| Crystal | Space group | System | Theory | Remark | top zone-centre optical mode [cm⁻¹] | experiment |
|---|---|---|---|---|---|---|
| Cu2GeS3 | Imm2 | -2.25% uniaxial strain along [010], other dimensions held | r²SCAN | without LO-TO splitting | 414 | - |
| delafossite CuInO2 | R-3m | +1.5% uniaxial strain along [11-20] | r²SCAN | without LO-TO splitting | 669 | unstrained CuInO2 (3-layer polytype, R-3m): highest zone-centre phonon = 678 cm⁻¹ (powder, Raman) |
| ZrSc2CaO6 | R3, rhombohedral | - | r²SCAN | without LO-TO splitting | 660 | - |
| cubic MgO2 | - | -1% biaxial strain parallel to (001) | PBEsol+D3(BJ) | without LO-TO splitting | 922 | - |